DFT results

Nb2CSb (space group R-3m, No. 166)
functional: HSE12s
D(E) averaged from about 0.2 eV below to about 0.2 eV above EF: 0.596 states/eV per atom
Fermi velocity averaged over the Fermi surface: 4.849 10⁵ m/s

SrRh4P3 (space group P4/mmm), neutral Sr vacancy, 32-atom cell
functional: PBEsol
D(E) averaged from about 0.4 eV below to about 0.4 eV above EF: 0.361 states/eV per atom

intermetallic RhSn4 (space group I41/acd, No. 142), (001)-oriented surface, slab thickness = 17.4 Å
functional: r2SCAN
work function: 4.43 eV

In3AlN3P (space group P3m1, No. 156), (11-20)-oriented surface, slab thickness = 7.1 Å
functional: r2SCAN
average nearest-neighbor distance: 2.055 Å
distance between the top and bottom atomic planes of the slab: 6.938 Å
shortest nearest-neighbor distance: 1.786 Å

beta-ditantalum nitride, O atom occupying a N lattice site (site 2 of 2), 11.1% O substitution
functional: PBEsol
D(E) averaged from about 0.4 eV below to about 0.4 eV above EF: 0.419 states/eV per atom

intermetallic SrMg2Cu2Sn2 (space group R-3m, No. 166), (11-20)-oriented surface, slab thickness = 11.2 Å
functional: PBEsol
D(E) averaged from about 0.2 eV below to about 0.2 eV above EF: 0.345 states/eV per atom

Sr2CdPAs (space group Cmc21, No. 36), (110)-oriented surface, slab thickness = 12.6 Å
functional: HSE06
electron affinity χ: 1.96 eV

cobalt monogermanide (CoGe) (space group Pnma, No. 62), (100)-oriented surface, slab thickness = 5.4 Å
functional: BEEF-vdW
calculated band-gap energy: 0.00 eV
measured: bulk CoGe (P213): band gap = 0 eV (metallic, no gap)

beta-B3Si, Ni atom occupying a Si lattice site (site 1 of 2), site fraction 1/8
functional: MACE-MPA-0 (machine-learned potential)
substitutional energy: 1.12 eV

aluminum (Al) (space group P4132, No. 213), (001)-oriented surface, slab thickness = 8.7 Å
functional: mBEEF
work function: 4.26 eV
measured: Al (fcc, Fm-3m): work function = 4.41 eV ((001) face)

Hf2Co5B4 (hafnium cobalt boride) (space group Fmmm, No. 69), Au atom occupying a Co lattice site (site 1 of 3), site fraction 1/15
functional: PBEsol
D(E) averaged from about 0.4 eV below to about 0.4 eV above EF: 0.566 states/eV per atom

intermetallic Ca2ZnGa3Al4 (space group P-4m2, No. 115)
functional: LDA
remark: doubtful
D(E) averaged from about 0.4 eV below to about 0.4 eV above EF: 0.243 states/eV per atom